Calculations on tetragonal Ga2S2Te in I41md, no. 109 with HSE06 yield an a of 7.140 Å, a cell parameter along the c axis of 10.25 Å and a density ρ of 4.208 g/cm³.
Calculations on monoclinic Ni2Pt2CoMn in P2/m, no. 10 with BLYP yield a magnetic moment per atom of 1.1 Bohr magnetons per atom.
With PBEsol, we obtain for trigonal CrW2TiN4 in P3m1, no. 156 (-3.6% (0001) biaxial strain, out-of-plane dimension fixed) a calculated band gap of 0.0 eV.
Calculations on hexagonal Hg3S2Te in P63mc, no. 186 with PBEsol yield an average volume per atom of 28 Å³/atom.
With PBEsol, we obtain for Cd8SeS3Te4 in Pm (at 4 GPa) an average volume per atom of 28 Å³/atom.
With r2SCAN, we obtain for cubic RuZr3 in Pm-3n, no. 223 an average volume per atom of 20 Å³/atom.
With PET-OMAD-S (machine-learned potential), we obtain for CaC2 in I4/mmm an average volume per atom of 15 Å³/atom. In the lab, CaC2 (P-1) shows a volume of 16.32 Å³/atom (diffraction).
Calculations on PbAu2SiSe4 in I222 (on the lattice of BaAu2SiSe4) with r2SCAN yield an effective mass of electrons of 0.52 m₀.
With LDA (VWN), we obtain for tetragonal Pt2ZrY in P4/mmm, no. 123 a DOS within ~0.2 eV of E_F of 0.894 states/eV per atom and an average Fermi velocity of 4.273 10⁵ m/s.
With HSE06, we obtain for tetragonal Zn4CsAs3 in P4/mmm, no. 123 a formation energy of -0.4 eV per atom.
Calculations on tetragonal MgCdSTe in I-4m2, no. 119 with v2-sregTM (remark: doubtful: the average over energy may be far from the value at the Fermi level itself, and can even change the other way) yield a DOS within ~0.2 eV of E_F of 0.061 states/eV per atom.
With PBEsol, we obtain for hexagonal Mn2Ge in P63/mmc, no. 194 (+1.5% biaxial strain parallel to (0001)) an a of 4.173 Å, a cell parameter along the c axis of 4.962 Å, a density ρ of 8.100 g/cm³, a mean nearest-neighbor separation of 2.433 Å, a minimum distance from Mn to its nearest neighbors of 2.409 Å and a maximum distance from Mn to its first-shell neighbors of 2.710 Å.
With HSE06, we obtain for In3Al2PSb4 in Cm (+4.5% shear strain between [010] and [001]) a calculated smallest valence-to-conduction band gap at the same k-point of 0.787 eV, a ΔE vs. the undeformed cell of 4.964 meV atom⁻¹ and a shearing stress of 1.163 GPa.
Calculations on FeCo3B2 in Fmm2 with PBEsol yield an average volume per atom of 8 Å³/atom.
With PET-OMAD-S+D3(BJ) (machine-learned potential), we obtain for tetragonal GaIn2As3 in P-4m2, no. 115 an average volume per atom of 26 Å³/atom.
Calculations on orthorhombic MnV in Imma, no. 74 with PET-OMat-S (machine-learned potential) yield a B_0 of 206 GPa.
Calculations on orthorhombic Zn3MgCa3 in Imm2, no. 44 with PBEsol yield a DOS within ~0.2 eV of E_F of 0.719 states/eV per atom.
Calculations on rhombohedral In2ZnAg in R-3m, no. 166 with PET-OMAD-S (machine-learned potential) yield a shear modulus (VRH average) of 17.79 GPa, a Young's modulus (Voigt–Reuss–Hill average) of 48.69 GPa, a C11 of 70.86 GPa, a C12 of 49.62 GPa, a C13 of 52.97 GPa and a C33 of 120.0 GPa.
Calculations on orthorhombic InCu2BSe4 in Fmm2, no. 42 with r2SCAN yield a density ρ of 5.784 g/cm³ and a mean nearest-neighbor separation of 2.237 Å.
Calculations on tetragonal AuNa2K3O2Te in P-4m2, no. 115 (-1% biaxial strain parallel to (001)) with PBEsol yield an average volume per atom of 26 Å³/atom.
With SCAN, we obtain for hexagonal GaNiSc in P-62m, no. 189 a DOS within ~0.2 eV of E_F of 0.682 states/eV per atom.
Calculations on tetragonal InAlPt in P4/nmm, no. 129 (+2.25% strain along [100], no Poisson relaxation) with HSE06 yield a DOS within ~0.2 eV of E_F of 0.345 states/eV per atom, a ΔE vs. the undeformed cell of 4.236 meV atom⁻¹ and a uniaxial stress (+ tensile, − compressive) of 3.224 GPa.
Calculations on triclinic C8H6Br4 in P-1, no. 2 (at 2 GPa) with PET-OMAD-S+D3(BJ) (machine-learned potential) yield an average volume per atom of 12 Å³/atom. As measured, C8H6Br4 (P-1) at ambient pressure has a volume of 14.70 Å³/atom (100 K, diffraction).
With PBEsol, we obtain for ZrGa3 in I4/mmm a B_0 of 111 GPa.